- cubic strontium metaniobate (SrNb2O6) in Fm-3m: r2SCAN+rVV10 B0 209 GPa
- monoclinic zinc phosphorus triselenide (Zn2P2Se6) in C2/m: r2SCAN+rVV10 B0 32 GPa
- tetragonal MgInGaS4 in P4122: r2SCAN B0 80 GPa
- MnFe6Ge in Fm-3m: r2SCAN B0 133 GPa
- orthorhombic La3Ni6Zn5 in Immm: r2SCAN+rVV10 B0 96 GPa
- tetragonal LiCaSnN in I4mm: r2SCAN+rVV10 B0 64 GPa
- tetragonal La2In3Sn3 in P4mm: r2SCAN B0 51 GPa
- NbIrZn in P-62m: r2SCAN B0 220 GPa
- trirutile-type magnesium bismuthate: r2SCAN B0 142 GPa
- orthorhombic YTh5 in Cmmm: r2SCAN B0 52 GPa
- zircon-type lutetium phosphate in I41/amd: r2SCAN B0 162 GPa; vs experimental value: bulk modulus = 169.3 GPa (Hill average of elastic constants measured by Brillouin scattering)
- tetragonal Co14Ni in P42/mnm: r2SCAN B0 215 GPa
- monoclinic Sc4N in C2/c: r2SCAN+rVV10 B0 78 GPa
- orthorhombic Bi2Ga4O9 in P21212: r2SCAN B0 102 GPa; vs experimental value: Bi2Ga4O9 (Pbam): bulk modulus = 102 GPa (synchrotron powder XRD in diamond anvil cell)
- monoclinic Hf5N2 in C2/c: LDA B0 183 GPa
- monoclinic Nd2Ta2O7Cl2 in C2/m: r2SCAN B0 141 GPa
- monoclinic PZT 80/20 (Pb5Zr4TiO15) in Cm: r2SCAN+rVV10 B0 132 GPa
- tetragonal cadmium diarsenide (CdAs2) in I4122: r2SCAN B0 44 GPa
- triclinic Sr32NbV7N32 in P1: r2SCAN B0 68 GPa
- Bi4Cu3V2O14 in P-1: r2SCAN+U B0 58 GPa
- monoclinic iron(II) thiocyanate (Fe(SCN)2) in C2/m: r2SCAN+rVV10 B0 26 GPa
- cubic DyCu4Ag in F-43m: r2SCAN B0 121 GPa
- tetragonal LiAgMgI4 in I-4: r2SCAN B0 13 GPa
- trigonal AlSiO3 in P-31m: r2SCAN B0 167 GPa